First-principles data

| compound | symmetry | functional | result | lab value |
|---|---|---|---|---|
| rhenium ditelluride (ReTe2) | P-1 | Boltzmann equation in r2SCAN+rVV10 | wave-like tunneling fraction of the lattice thermal conductivity at room temperature from the Boltzmann transport equation with r2SCAN 0.49 %; max-to-min anisotropy ratio of the phonon thermal conductivity at room temperature from r²SCAN BTE calculations 12.52; lowest principal lattice thermal conductivity at room temperature from the phonon Boltzmann equation with r2SCAN force constants 1.87 W/m-K; average relative linewidth ⟨Γ/ω⟩ at room temperature from the r2SCAN phonon Boltzmann equation 0.36 %; lattice thermal conductivity (κ_xx + κ_yy + κ_zz)/3 at room temperature (r2SCAN, BTE) 15.29 W/m-K | - |
| spinel ZnIn2O4 | Fd-3m | Boltzmann equation in r2SCAN | wave-like tunneling fraction of the lattice thermal conductivity at room temperature from the Boltzmann transport equation with r2SCAN 2.38 %; max-to-min anisotropy ratio of the phonon thermal conductivity at room temperature from r²SCAN BTE calculations 1.00; lowest principal lattice thermal conductivity at room temperature from the phonon Boltzmann equation with r2SCAN force constants 18.20 W/m-K; mean fractional phonon linewidth ⟨Γ/ω⟩ at room temperature from r²SCAN 1.5 %; average κ_L (r2SCAN, 300 K) 18.2 W/m-K | - |
| W2SeS3 | P3m1 | Boltzmann equation in r2SCAN+rVV10 | wave-like tunneling fraction of the lattice thermal conductivity at room temperature from the Boltzmann transport equation with r2SCAN 0.03 %; max-to-min anisotropy ratio of the phonon thermal conductivity at room temperature from r²SCAN BTE calculations 74.30; smallest principal value of the lattice thermal conductivity tensor at room temperature from r²SCAN with van der Waals interactions 1.75 W/m-K; mean relative phonon linewidth at room temperature (dispersion-corrected r2SCAN) 0.2 %; lattice thermal conductivity (κ_xx + κ_yy + κ_zz)/3 at room temperature (r2SCAN, BTE) 87.31 W/m-K | - |
| Zn2Sn2AsP3 | C2 | Boltzmann equation in r2SCAN | wave-like tunneling fraction of the lattice thermal conductivity at room temperature from the Boltzmann transport equation with r2SCAN 0.26 %; max-to-min anisotropy ratio of the phonon thermal conductivity at room temperature from r²SCAN BTE calculations 1.11; lowest principal lattice thermal conductivity at room temperature from the phonon Boltzmann equation with r2SCAN force constants 25.01 W/m-K; average relative linewidth ⟨Γ/ω⟩ at room temperature from the r2SCAN phonon Boltzmann equation 0.61 %; lattice thermal conductivity (κ_xx + κ_yy + κ_zz)/3 at room temperature (r2SCAN, BTE) 26.22 W/m-K | ZnSnP1.5As0.5 (alloy, I-42d): thermal conductivity 2.2 W/(m K) (300 K, flash thermal diffusivity) |
| K2SrMgSb2 | Pmc21 | Boltzmann equation in r2SCAN+rVV10 | wave-like tunneling fraction of the lattice thermal conductivity at room temperature from the Boltzmann transport equation with r2SCAN 8.32 %; max-to-min anisotropy ratio of the phonon thermal conductivity at room temperature from r²SCAN BTE calculations 1.87; lowest principal lattice thermal conductivity at room temperature from the phonon Boltzmann equation with r2SCAN force constants 0.87 W/m-K; average relative linewidth ⟨Γ/ω⟩ at room temperature from the r2SCAN phonon Boltzmann equation 1.86 %; lattice thermal conductivity (κ_xx + κ_yy + κ_zz)/3 at room temperature (r2SCAN, BTE) 1.29 W/m-K | - |
| γ-germanium monotelluride | Pnma | Boltzmann equation in r2SCAN+rVV10 | wave-like tunneling fraction of the lattice thermal conductivity at room temperature from the Boltzmann transport equation with r2SCAN 2.00 %; max-to-min anisotropy ratio of the phonon thermal conductivity at room temperature from r²SCAN BTE calculations 6.73; lowest principal lattice thermal conductivity at room temperature from the phonon Boltzmann equation with r2SCAN force constants 0.92 W/m-K; average relative linewidth ⟨Γ/ω⟩ at room temperature from the r2SCAN phonon Boltzmann equation 1.10 %; lattice thermal conductivity (κ_xx + κ_yy + κ_zz)/3 at room temperature (r2SCAN, BTE) 3.19 W/m-K | GeTe (rhombohedral, R3m): thermal conductivity 3.37 W/(m K) (polycrystal, 7.8e+20 carriers per cm³, 298 K, lattice part) |
| AgIn3Sb2Se2 | P-4m2 | Boltzmann equation in r2SCAN+rVV10 | wave-like tunneling fraction of the lattice thermal conductivity at room temperature from the Boltzmann transport equation with r2SCAN 6.11 %; average relative linewidth ⟨Γ/ω⟩ at room temperature from the r2SCAN phonon Boltzmann equation 3.12 % | - |
| TeSe | P1 | Boltzmann equation in r2SCAN+rVV10 | wave-like tunneling fraction of the lattice thermal conductivity at room temperature from the Boltzmann transport equation with r2SCAN 4.50 %; max-to-min anisotropy ratio of the phonon thermal conductivity at room temperature from r²SCAN BTE calculations 2.73; lowest principal lattice thermal conductivity at room temperature from the phonon Boltzmann equation with r2SCAN force constants 0.93 W/m-K; average relative linewidth ⟨Γ/ω⟩ at room temperature from the r2SCAN phonon Boltzmann equation 2.43 %; average lattice thermal conductivity at room temperature (r2SCAN+rVV10) 1.59 W/m-K | - |
| Zn3In2Te6 | R3 | Boltzmann equation in r2SCAN | wave-like tunneling fraction of the lattice thermal conductivity at room temperature from the Boltzmann transport equation with r2SCAN 2.32 %; max-to-min anisotropy ratio of the phonon thermal conductivity at room temperature from r²SCAN BTE calculations 1.01; lowest principal lattice thermal conductivity at room temperature from the phonon Boltzmann equation with r2SCAN force constants 3.02 W/m-K; average relative linewidth ⟨Γ/ω⟩ at room temperature from the r2SCAN phonon Boltzmann equation 1.52 %; average κ_L (r2SCAN, 300 K) 3.03 W/m-K | - |
| Ba2HfO4 | I4/mmm | Boltzmann equation in r2SCAN | wave-like tunneling fraction of the lattice thermal conductivity at room temperature from the Boltzmann transport equation with r2SCAN 6.24 %; max-to-min anisotropy ratio of the phonon thermal conductivity at room temperature from r²SCAN BTE calculations 1.45; lowest principal lattice thermal conductivity at room temperature from the phonon Boltzmann equation with r2SCAN force constants 3.54 W/m-K; average relative linewidth ⟨Γ/ω⟩ at room temperature from the r2SCAN phonon Boltzmann equation 3.19 %; average κ_L (r2SCAN, 300 K) 4.6 W/m-K | - |
| Cs2HfS3 | Cmcm | Boltzmann equation in r2SCAN+rVV10 | wave-like tunneling fraction of the lattice thermal conductivity at room temperature from the Boltzmann transport equation with r2SCAN 15.34 %; max-to-min anisotropy ratio of the phonon thermal conductivity at room temperature from r²SCAN BTE calculations 2.77; lowest principal lattice thermal conductivity at room temperature from the phonon Boltzmann equation with r2SCAN force constants 0.45 W/m-K; average relative linewidth ⟨Γ/ω⟩ at room temperature from the r2SCAN phonon Boltzmann equation 5.56 %; average lattice thermal conductivity at room temperature (r2SCAN+rVV10) 0.70 W/m-K | - |
| Lu3TaO7 | C2221 | Boltzmann equation in r2SCAN | wave-like tunneling fraction of the lattice thermal conductivity at room temperature from the Boltzmann transport equation with r2SCAN 29.54 %; max-to-min anisotropy ratio of the phonon thermal conductivity at room temperature from r²SCAN BTE calculations 1.46; lowest principal lattice thermal conductivity at room temperature from the phonon Boltzmann equation with r2SCAN force constants 1.81 W/m-K; average relative linewidth ⟨Γ/ω⟩ at room temperature from the r2SCAN phonon Boltzmann equation 4.33 %; average κ_L (r2SCAN, 300 K) 2.15 W/m-K | - |
| Mg2HgZnSe4 | I-42m | Boltzmann equation in r2SCAN | wave-like tunneling fraction of the lattice thermal conductivity at room temperature from the Boltzmann transport equation with r2SCAN 4.00 %; max-to-min anisotropy ratio of the phonon thermal conductivity at room temperature from r²SCAN BTE calculations 1.20; lowest principal lattice thermal conductivity at room temperature from the phonon Boltzmann equation with r2SCAN force constants 2.20 W/m-K; average relative linewidth ⟨Γ/ω⟩ at room temperature from the r2SCAN phonon Boltzmann equation 1.90 %; average κ_L (r2SCAN, 300 K) 2.49 W/m-K | - |
| Ca2ScSbO6 | P21/c | Boltzmann equation in r2SCAN | wave-like tunneling fraction of the lattice thermal conductivity at room temperature from the Boltzmann transport equation with r2SCAN 7.72 %; max-to-min anisotropy ratio of the phonon thermal conductivity at room temperature from r²SCAN BTE calculations 1.10; κ_lat along the lowest-conductivity axis (T = 300 K, r²SCAN) 6.70 W/m-K; average relative linewidth ⟨Γ/ω⟩ at room temperature from the r2SCAN phonon Boltzmann equation 1.80 %; lattice thermal conductivity (κ_xx + κ_yy + κ_zz)/3 at room temperature (r2SCAN, BTE) 6.96 W/m-K | - |
| SrGaAsO | P63mc | Boltzmann equation in r2SCAN | wave-like tunneling fraction of the lattice thermal conductivity at room temperature from the Boltzmann transport equation with r2SCAN 0.66 %; max-to-min anisotropy ratio of the phonon thermal conductivity at room temperature from r²SCAN BTE calculations 2.17; κ_lat along the lowest-conductivity axis (T = 300 K, r²SCAN) 4.92 W/m-K; average relative linewidth ⟨Γ/ω⟩ at room temperature from the r2SCAN phonon Boltzmann equation 0.91 %; lattice thermal conductivity (κ_xx + κ_yy + κ_zz)/3 at room temperature (r2SCAN, BTE) 8.75 W/m-K | - |
| Sr2MgAs2 | Ibam | Boltzmann equation in r2SCAN+rVV10 | wave-like tunneling fraction of the lattice thermal conductivity at room temperature from the Boltzmann transport equation with r2SCAN 6.08 %; maximum-to-minimum directional phonon thermal conductivity ratio at room temperature from vdW-corrected r²SCAN 1.59; smallest principal value of the lattice thermal conductivity tensor at room temperature from r²SCAN with van der Waals interactions 2.06 W/m-K; mean relative phonon linewidth at room temperature (dispersion-corrected r2SCAN) 1.7 %; lattice thermal conductivity (κ_xx + κ_yy + κ_zz)/3 at room temperature (r2SCAN, BTE) 2.63 W/m-K | - |
| Cu2InBSe4 | I-4 | Boltzmann equation in r2SCAN | wave-like tunneling fraction of the lattice thermal conductivity at room temperature from the Boltzmann transport equation with r2SCAN 4.00 %; max-to-min anisotropy ratio of the phonon thermal conductivity at room temperature from r²SCAN BTE calculations 1.02; lowest principal lattice thermal conductivity at room temperature from the phonon Boltzmann equation with r2SCAN force constants 3.31 W/m-K; average relative linewidth ⟨Γ/ω⟩ at room temperature from the r2SCAN phonon Boltzmann equation 3.10 %; average κ_L (r2SCAN, 300 K) 3.37 W/m-K | - |
| K2ThS3 | C2/m | Boltzmann equation in r2SCAN+rVV10 | wave-like tunneling fraction of the lattice thermal conductivity at room temperature from the Boltzmann transport equation with r2SCAN 6.94 %; max-to-min anisotropy ratio of the phonon thermal conductivity at room temperature from r²SCAN BTE calculations 1.75; lowest principal lattice thermal conductivity at room temperature from the phonon Boltzmann equation with r2SCAN force constants 1.52 W/m-K; average relative linewidth ⟨Γ/ω⟩ at room temperature from the r2SCAN phonon Boltzmann equation 2.04 %; lattice thermal conductivity (κ_xx + κ_yy + κ_zz)/3 at room temperature (r2SCAN, BTE) 2.11 W/m-K | - |
| Bi2OSe2 | P4/nmm | Boltzmann equation in r2SCAN+rVV10 | wave-like tunneling fraction of the lattice thermal conductivity at room temperature from the Boltzmann transport equation with r2SCAN 10.00 %; average relative linewidth ⟨Γ/ω⟩ at room temperature from the r2SCAN phonon Boltzmann equation 5.70 %; lattice thermal conductivity (κ_xx + κ_yy + κ_zz)/3 at room temperature (r2SCAN, BTE) 1.84 W/m-K | - |
| In6WO12 | R-3 | Boltzmann equation in r2SCAN | wave-like tunneling fraction of the lattice thermal conductivity at room temperature from the Boltzmann transport equation with r2SCAN 19.11 %; max-to-min anisotropy ratio of the phonon thermal conductivity at room temperature from r²SCAN BTE calculations 1.26; lowest principal lattice thermal conductivity at room temperature from the phonon Boltzmann equation with r2SCAN force constants 3.23 W/m-K; average relative linewidth ⟨Γ/ω⟩ at room temperature from the r2SCAN phonon Boltzmann equation 3.95 %; lattice thermal conductivity (κ_xx + κ_yy + κ_zz)/3 at room temperature (r2SCAN, BTE) 3.50 W/m-K | - |
| TlAgCdTe3 | Cm | Boltzmann equation in r2SCAN+rVV10 | wave-like tunneling fraction of the lattice thermal conductivity at room temperature from the Boltzmann transport equation with r2SCAN 5.43 %; average relative linewidth ⟨Γ/ω⟩ at room temperature from the r2SCAN phonon Boltzmann equation 4.40 % | - |
| Sr2LuBiO6 | P21/c | Boltzmann equation in r2SCAN | wave-like tunneling fraction of the lattice thermal conductivity at room temperature from the Boltzmann transport equation with r2SCAN 11.31 %; max-to-min anisotropy ratio of the phonon thermal conductivity at room temperature from r²SCAN BTE calculations 1.08; lowest principal lattice thermal conductivity at room temperature from the phonon Boltzmann equation with r2SCAN force constants 3.69 W/m-K; average relative linewidth ⟨Γ/ω⟩ at room temperature from the r2SCAN phonon Boltzmann equation 2.90 %; average κ_L (r2SCAN, 300 K) 3.81 W/m-K | - |
| AgZn2GaTe4 | I-42m | Boltzmann equation in r2SCAN+rVV10 | wave-like tunneling fraction of the lattice thermal conductivity at room temperature from the Boltzmann transport equation with r2SCAN 2.14 %; max-to-min anisotropy ratio of the phonon thermal conductivity at room temperature from r²SCAN BTE calculations 1.07; lowest principal lattice thermal conductivity at room temperature from the phonon Boltzmann equation with r2SCAN force constants 4.22 W/m-K; average relative linewidth ⟨Γ/ω⟩ at room temperature from the r2SCAN phonon Boltzmann equation 1.45 %; lattice thermal conductivity (κ_xx + κ_yy + κ_zz)/3 at room temperature (r2SCAN, BTE) 4.42 W/m-K | - |
| CaTa2N4 | Ama2 | Boltzmann equation in r2SCAN | wave-like tunneling fraction of the lattice thermal conductivity at room temperature from the Boltzmann transport equation with r2SCAN 3.36 %; max-to-min anisotropy ratio of the phonon thermal conductivity at room temperature from r²SCAN BTE calculations 2.40; lowest principal lattice thermal conductivity at room temperature from the phonon Boltzmann equation with r2SCAN force constants 6.95 W/m-K; average relative linewidth ⟨Γ/ω⟩ at room temperature from the r2SCAN phonon Boltzmann equation 1.65 %; lattice thermal conductivity (κ_xx + κ_yy + κ_zz)/3 at room temperature (r2SCAN, BTE) 10.19 W/m-K; average lattice thermal conductivity at room temperature for a grain size of 20 nm (r2SCAN) 4.31 W/m-K | - |